Simulation summary

| Crystal | Symmetry | expt. | Method | Remark | Result |
|---|---|---|---|---|---|
| LiCr2F6 | C2/c | - | r2SCAN | - | max. atomic moment 3.12 Bohr magnetons; saturation magnetization 0.82 T; energetic preference for ferromagnetism over the lowest-lying alternative ordering 5 meV per magnetic atom |
| UFeB2 | Pnma | - | r2SCAN | - | max. atomic moment 1.53 Bohr magnetons; saturation magnetization 0.38 T; absolute value of the spin polarization at E_F 46 % |
| vanadium dichloride (VCl2) | Pmmn | - | r2SCAN+U | - | max. atomic moment 2.41 Bohr magnetons; saturation magnetization 0.00 T; energetic preference for ferromagnetism over the lowest-lying alternative ordering -70 meV per magnetic atom |
| MnPtIn | P6_3/mmc | - | r2SCAN | - | max. atomic moment 4.17 Bohr magnetons; saturation magnetization 0.94 T; absolute value of the spin polarization at E_F 4 %; energetic preference for ferromagnetism over the lowest-lying alternative ordering 35 meV per magnetic atom |
| CoVO(PO4) | C2/c | - | r2SCAN+U | - | max. atomic moment 2.64 Bohr magnetons; saturation magnetization 0.66 T; energetic preference for ferromagnetism over the lowest-lying alternative ordering 6 meV per magnetic atom |
| U5Si2PO | Cmcm | - | r2SCAN | - | max. atomic moment 2.02 Bohr magnetons; saturation magnetization 0.18 T; absolute value of the spin polarization at E_F 19 % |
| FeMo(SO4)3 | R-3 | - | r2SCAN | - | max. atomic moment 3.93 Bohr magnetons; saturation magnetization 0.10 T; energetic preference for ferromagnetism over the lowest-lying alternative ordering -72 meV per magnetic atom |
| K2CrO3 | Cmc2_1 | - | r2SCAN+U | the magnetic order is undecided | max. atomic moment 1.52 Bohr magnetons; saturation magnetization 0.21 T; energetic preference for ferromagnetism over the lowest-lying alternative ordering 0.0 meV per magnetic atom |
| NiFeS4 | P21/c | - | PBE | - | max. atomic moment 0.90 Bohr magnetons; saturation magnetization 0.00 T; absolute value of the spin polarization at E_F 0.0 %; energetic preference for ferromagnetism over the lowest-lying alternative ordering -38 meV per magnetic atom |
| Nb7O12 | R-3 | - | r2SCAN | - | max. atomic moment 0.05 Bohr magnetons; saturation magnetization 0.05 T; absolute value of the spin polarization at E_F 10 % |
| Mn3TiO6 | R3 | - | r2SCAN+U | - | max. atomic moment 4.14 Bohr magnetons; saturation magnetization 0.00 T; energetic preference for ferromagnetism over the lowest-lying alternative ordering -22 meV per magnetic atom |
| TiFe2C | P4/nmm | - | r2SCAN+rVV10 | - | max. atomic moment 2.82 Bohr magnetons; saturation magnetization 1.33 T; absolute value of the spin polarization at E_F 26 %; energetic preference for ferromagnetism over the lowest-lying alternative ordering 19 meV per magnetic atom |
| CoMn2ReO6 | R3 | - | r2SCAN+U | - | max. atomic moment 4.10 Bohr magnetons; saturation magnetization 0.00 T; absolute value of the spin polarization at E_F 0.0 %; energetic preference for ferromagnetism over the lowest-lying alternative ordering -32 meV per magnetic atom |
| Fe3Ga3O8 | C2/m | - | r2SCAN+U | - | max. atomic moment 3.95 Bohr magnetons; saturation magnetization 0.00 T; energetic preference for ferromagnetism over the lowest-lying alternative ordering -7 meV per magnetic atom |
| bismuth manganese trioxide (BiMnO3) | R-3 | BiMnO3 (monoclinic distorted perovskite, C2/c): saturation moment per atom = 0.72 μB (ceramic, 5 K, magnetometry); BiMnO3 (monoclinic perovskite, C2): ordered moment = 3.2 μB (for Mn, 20 K, neutron powder diffraction) | r2SCAN+U | - | max. atomic moment 4.07 Bohr magnetons; saturation magnetization 0.75 T |
| Be4UN4 | P-3m1 | - | r2SCAN | the magnetic order is undecided | max. atomic moment 0.64 Bohr magnetons; saturation magnetization 0.11 T; absolute value of the spin polarization at E_F 25 %; energetic preference for ferromagnetism over the lowest-lying alternative ordering 0.0 meV per magnetic atom |
| Rh2O3(II)-type iron sesquioxide | - | Fe2O3 (α, R-3c): ordered moment = 4.9 μB (for Fe); Fe2O3 (γ (maghemite)): saturation magnetisation = 0.547 T | r2SCAN+U | - | max. atomic moment 3.90 Bohr magnetons; saturation magnetization 0.00 T; energetic preference for ferromagnetism over the lowest-lying alternative ordering -214.5 meV per magnetic atom |
| bracewellite (chromium oxide hydroxide) | - | - | r2SCAN+U | - | max. atomic moment 2.45 Bohr magnetons; saturation magnetization 1.07 T; energetic preference for ferromagnetism over the lowest-lying alternative ordering 2 meV per magnetic atom |
| FeBrF | Cmmm | - | r2SCAN+rVV10 | - | max. atomic moment 3.46 Bohr magnetons; saturation magnetization 0.00 T; energetic preference for ferromagnetism over the lowest-lying alternative ordering -41 meV per magnetic atom |
| BaMn3O4 | P2_1 | - | r2SCAN+U | - | max. atomic moment 4.01 Bohr magnetons; saturation magnetization 0.46 T; energetic preference for ferromagnetism over the lowest-lying alternative ordering -89.5 meV per magnetic atom |
| K2Mn2V9O17 | P1 | - | r2SCANh | - | max. atomic moment 3.99 Bohr magnetons; saturation magnetization 0.22 T; energetic preference for ferromagnetism over the lowest-lying alternative ordering -20 meV per magnetic atom |
| RbVF3 | P6_3/mmc | - | r2SCAN+U | - | max. atomic moment 2.23 Bohr magnetons; saturation magnetization 0.00 T; energetic preference for ferromagnetism over the lowest-lying alternative ordering -79 meV per magnetic atom |
| BaMnTc2O6 | R3 | - | r2SCAN+U | - | max. atomic moment 4.31 Bohr magnetons; saturation magnetization 0.48 T; energetic preference for ferromagnetism over the lowest-lying alternative ordering 19 meV per magnetic atom |
| GdMn2GeSi | I4mm | GdMn2GeSi (alloy, tetragonal ThCr2Si2-type, I4/mmm): saturation moment per atom = 0.98 μB (5 K, vibrating sample magnetometry) | r2SCAN | - | max. atomic moment 7.08 Bohr magnetons; saturation magnetization 0.95 T; absolute value of the spin polarization at E_F 3 % |